Computed values

## Ruddlesden–Popper Li₂Nb₂O₇Sr (I4/mmm), (001) biaxial strain, ε = +1%
PBEsol results
calculated min. direct gap: 1.958 eV

## In₂O₃Te (Pma2)
r²SCAN+rVV10 results
remark: doubtful: the gap is so narrow that the bands may be crossed or inverted
calculated min. direct gap: 0.387 eV

## VFe2Al (Fm-3m), -1.5% uniaxial strain along [001]
r2SCAN results
remark: doubtful: the gap is so narrow that the bands may be crossed or inverted
calculated min. direct gap: 0.402 eV

## ZrHfS4 (Cmmm)
LDA results
remark: doubtful: the gap is so narrow that the bands may be crossed or inverted
calculated min. direct gap: 0.122 eV

## BGaN₂ (P3m1)
WC results
calculated min. direct gap: 2.986 eV

## HfO₆Zr₂ (P3̄m1), at 4 GPa
GW (G₀W₀@PBE) results
calculated min. direct gap: 5.124 eV

## C₂GeSi (P3m1)
LDA results
calculated min. direct gap: 3.076 eV

## 3C-AlN
GW (G₀W₀@LDA) results
calculated min. direct gap: 5.795 eV
measured: AlN (F-43m): smallest direct gap = 5.93 eV (film, spectroscopic ellipsometry)